Computed values

With DFT-LDA, we obtain for a two-dimensional crystal of indium iodide (InI) an electron affinity χ of 3.01 eV. Calculations on FePdCo2 intermetallic (No. 139) ((001)-plane biaxial strain: -1.2%) with DFT-LDA yield a net spin moment of 1.58 μ_B/atom. Calculations on Ge2In2O5 (No. 164) (with the lattice vectors of Lu2Ge2O5) with rVV10 yield an avg. NN distance r_NN of 2.290 Å and a mean distance d_avg of the 3 nearest atoms from the In site of 2.125 Å. Calculations on MoS2Te2W (No. 156) with optB88-vdW yield a V/N of 22.5 Å3/atom. With DFT (r2SCAN), we obtain for stannite CdCu2SiTe4 (No. 121) (under 8 GPa pressure) (remark: without LO-TO splitting) a highest-frequency Γ mode without LO–TO splitting of 406 cm^-1. Calculations on aluminum arsenide (AlAs) with GW (G₀W₀@PBE) yield a calculated lowest direct bandgap of 2.710 eV. Experiment gives AlAs (F-43m) a smallest direct gap of 2.9 eV (zinc blende, photoresponse of surface barrier contact). With DFT (r2SCAN), we obtain for Ge2S5Sb2 (No. 8) (+0.8% [001] uniaxial strain) a unit-cell parameter b of 5.470 Å and a cell parameter along the c axis of 8.686 Å. With vdW-DF, we obtain for InGaSe2 (I222) a V/N of 29.3 Å3/atom. With DFT (r2SCAN), we obtain for Ir2MnF12 (I-42d) a net spin moment of 0.07 μ_B/atom. With LDA+U, we obtain for zincochromite (Cr2O4Zn) (under biaxial strain of +2.4% in the (001) plane, other dimensions fixed) (remark: not the ground state; doubtful: it includes the strain energy of another functional's geometry) a strain energy of 20.18 meV atom⁻¹. With GW (G₀W₀@PBEsol), we obtain for magnesium indium hafnium oxide (MgIn2HfO6) (No. 164) a calculated band-gap energy of 2.81 eV. With PBE0@PBE, we obtain for lithium tantalum niobium oxide (Li2TaNbO6) (No. 38) a calculated lowest direct bandgap of 6.192 eV. Calculations on tantalum manganese aluminum arsenide (TaMn6Al3As3) (No. 187) ((0001)-plane biaxial strain: -1.2%) with DFT (PBEsol) yield a V/N of 13.2 Å3/atom. With MACE-MPA-0 (machine-learned potential), we obtain for tin zinc oxide (SnZnO2) (No. 156) (remark: doubtful: it relaxed to a cell whose proportions differ from the given one's by over 8%) a V/N of 17.3 Å3/atom. With DFT (PBEsol), we obtain for a two-dimensional crystal of vanadium sulfide (VS2) (with the lattice vectors of SnS2) a net spin moment of 0.33 μ_B/atom. Calculations on strontium indium phosphide (SrIn2P2) (No. 194) with DFT (PBEsol) yield a V/N of 25.7 Å3/atom. As measured, it has a volume of 25.86 Å³/atom (90 K, diffraction). With rev-vdW-DF2, we obtain for MoSe2Te2W (No. 156) ((0001)-plane biaxial strain: +2%) a calculated lowest direct bandgap of 0.954 eV. Calculations on cubic Ba2BiO6Ta with PET-MAD-S 1.6+D3(BJ) (machine-learned potential) yield a V/N of 15.7 Å3/atom. With MACE-MPA-0 (machine-learned potential), we obtain for Pb2SSe (No. 166) (under 1 GPa pressure) a V/N of 28.1 Å3/atom. Calculations on MnFe2PdNi8 intermetallic (No. 99) (+0.75% [001] uniaxial strain) with DFT (PBE) yield a mean transverse normal strain of -0.268 %. With DFT-LDA, we obtain for yttrium scandium gallium nitride (YScGa2N4) (No. 10) (with the lattice vectors of YScAl2N4) an arithmetic mean of the Voigt and Reuss shear moduli of 112.4 GPa and a Young's modulus (Voigt–Reuss–Hill average) of 295.2 GPa. Calculations on CuH12N2O6Sn (No. 2) with r2SCAN+D3(BJ) yield a V/N of 7.5 Å3/atom. In experiments on it, the volume is 7.88 Å³/atom (diffraction). With PW91, we obtain for zirconium hafnium carbide (Zr2HfC3) (No. 164) a density of electronic states g(E) within roughly 0.2 eV on either side of the Fermi level of 0.148 states/eV per atom. With MS2, we obtain for Fe3CoNi2 intermetallic (No. 156) (remark: doubtful: it includes the strain energy of another functional's geometry) a formation energy of 0.08 eV atom⁻¹. With DFT-LDA, we obtain for InAgO (C2/m) (remark: doubtful: it includes the strain energy of another functional's geometry) a formation energy of -0.54 eV atom⁻¹. With DFT (PBEsol), we obtain for PbBi2SnO6 (R32) (at 2.5 GPa) a relative volume variation of -3.071 %. With SevenNet-l3i5+D3(BJ) (machine-learned potential), we obtain for GeN8Si5 (No. 166) a V/N of 8.5 Å3/atom. With r2SCAN+D3(BJ), we obtain for pyrochlore Ge2In2O7 (under 4 GPa pressure) a V/N of 10.3 Å3/atom. In experiments on Ge2In2O7 (C2/m) at ambient pressure, the volume is 12.54 Å³/atom (diffraction). With DFT (r2SCAN), we obtain for hafnium tantalum nitride (HfTa2N3) (No. 10) a density of electronic states g(E) within roughly 0.4 eV on either side of the Fermi level of 0.343 states/eV per atom. With PBE+D3(BJ), we obtain for Mo2S3Te (Imm2) (+1.6% uniaxial strain along [100]) an electron band mass of 0.62 m0. Calculations on Li3In2Bi2 (C2/m) with vdW-DF yield a density of electronic states g(E) within roughly 0.2 eV on either side of the Fermi level of 0.342 states/eV per atom. With PET-OMAD-S+D3(BJ) (machine-learned potential), we obtain for scandium gallium nitride (Sc3Ga2N5) (No. 12) (remark: without LO-TO splitting) a highest-frequency Γ mode without LO–TO splitting of 682 cm^-1.